Computed values

formula & space group & case & measured & theory & remark & net magnetization [μ_B/atom] \\
\hline
Co3Si & Pm-3m & - & - & BLYP & - & 0.28 \\
Ti3In2 & R-3m, rhombohedral & - & - & PBEsol+SOC & - & 0.29 \\
Co3Ga & Fm-3m, cubic & - & - & optB86b-vdW & doubtful: the run may have ended in a false, metastable or unconverged electronic or spin state & 0.06 \\
Co3Rh & Pm-3m, cubic & at the lattice parameters of Ir3Rh & - & LDA (VWN) & - & 1.62 \\
MoFe2Si & I4/mmm & - & - & optPBE-vdW & - & 0.44 \\
ZrVBr6 & P-31m, trigonal & external pressure of 1.5 GPa & - & r²SCAN+D3(BJ) & - & 0.00 \\
ordered MnIn0.5Al0.5 & P4/mmm, tetragonal & at the lattice parameters of Mn2InGa & - & DFT-PBEsol & - & 1.21 \\
MnZnP2O7 & C2, monoclinic & - & - & DFT-PBEsol & - & 0.45 \\
V2Ru2PtAu3 & Fmmm, orthorhombic & - & - & DFT (LDA) & - & 0.19 \\
HgMn3SeTe3 & P3m1, trigonal & - & - & PBEsol+SOC & not the ground state & 1.87 \\
Co3InN & Pm-3m & - & - & AM05 & - & 0.50 \\
Sm2ZnAl & P4/mmm, tetragonal & at the lattice parameters of Sm2ZnIn & - & DFT-HSE06 & doubtful: a control may not isolate what it is meant to, or may not be quite as described & 2.82 \\
Fr2MoCuI6 & Fm-3m & - & - & mBJ & not the ground state & 0.30 \\
Rh3NiGa2 & P-3m1 & +2.25% shear strain between [0001] and [11-20] & - & rVV10 & - & 0.23 \\
Ba2Mn3As2O2 & I-4m2 & - & - & DFT-HSE06 & - & 0.56 \\
M'-type gadolinium tantalate & - & - & GdTaO4 (C2/c): saturation moment per atom 1.147 μB (powder, saturating magnetisation at 2 K and 9 T) & TASK & - & 1.17 \\